compound & symmetry & case & method & remark & mean atomic volume [Å^3/atom] & experiment \\
\hline
B$_6$P & R-3m & (10-10)-plane biaxial strain: +1% & GGA-PBEsol & - & 8.8 & - \\
orthorhombic PtSi & Pnma & (100)-plane biaxial strain: +2% & GGA-PBEsol & - & 15.2 & unstrained PtSi (Pnma): volume = 14.95 Å³/atom (diffraction) \\
RhAl$_3$ & Pm-3m & [111] axis strained uniaxially by -1% & GGA-PBEsol & - & 14.2 & - \\
NaTaO3 & R3c & - & DFT-LDA & doubtful & 11.5 & NaTaO3 (Pnma): volume = 11.74 Å³/atom (diffraction) \\
In$_2$GaAsSb$_2$ & Pmn2$_1$ & [100] axis strained uniaxially by -1.2% & PET-OMat-S (machine-learned potential) & - & 31.7 & - \\
SnSi4Ge5 & Cm & +1.5% uniaxial strain along [010] & GFN1-xTB (tight binding) & - & 24.0 & - \\
SmLa & P4/mmm & - & GGA-PBEsol & - & 33.2 & - \\
CuAl2 & I4/mmm & +1.2% biaxial strain in the (001) plane & GGA-PBEsol & - & 14.5 & unstrained CuAl2 (I4/mcm): volume = 14.96 Å³/atom (diffraction) \\
K$_4$SbTaO$_6$ & P3 & [0001] axis strained uniaxially by -1.5% & SevenNet-l3i5+D3(BJ) (machine-learned potential) & - & 16.8 & - \\
SnGeSi$_2$Te$_8$ & P3 & - & r²SCAN & - & 49.7 & - \\
Sn3Zn2O5 & R-3m & - & vdW-DF-cx & - & 13.5 & - \\
thiospinel CuCr$_2$S$_4$ & - & relaxed from I41/amd & SevenNet-0 (machine-learned potential) & - & 17.1 & volume = 16.88 Å³/atom (diffraction) \\
Ge$_2$BiSb$_3$Te$_8$ & Cm & [010] axis strained uniaxially by +3% & r²SCAN & - & 31.3 & - \\
Pb$_2$TiNbO$_6$ & P4/mmm & under 2.5 GPa pressure & GGA-PBEsol & - & 12.5 & - \\
Sc$_4$AlN$_5$ & R-3m & (0001)-plane biaxial strain: -2.4% & GGA-PBEsol & - & 10.2 & - \\
NaScZr$_2$O$_6$ & Amm2 & - & MACE-MPA-0 (machine-learned potential) & - & 14.6 & - \\
InAgF$_2$Cl$_2$ & P4mm & under 2 GPa pressure & PBE+D3(BJ) & - & 17.0 & - \\
CdZnTe$_2$ & P3m1 & - & PET-OMAD-S (machine-learned potential) & - & 31.1 & - \\
Fe$_3$GeS$_4$O & P-6m2 & (0001)-plane biaxial strain: +1.2% & MACE-MPA-0 (machine-learned potential) & - & 18.1 & - \\
Ti$_2$Ni$_2$GeSi$_3$ & Pm & [100] axis strained uniaxially by -1% & GGA-PBE & - & 14.1 & - \\
LaPt$_2$GeSi & Pmm2 & - & PET-MAD-S 1.6 (machine-learned potential) & - & 18.9 & - \\
BaGe & Cmcm & [100] axis strained uniaxially by -1% & PET-MAD-S 1.6 (machine-learned potential) & - & 32.9 & unstrained BaGe (Cmcm): volume = 32.45 Å³/atom (diffraction) \\
CoCuGaSb & Pmc2$_1$ & (001)-plane biaxial strain: -2% & SevenNet-l3i5 (machine-learned potential) & - & 15.6 & - \\
Bi$_2$Ga$_2$Al$_2$O$_9$ & Pbam & - & MACE-MPA-0 (machine-learned potential) & - & 12.9 & - \\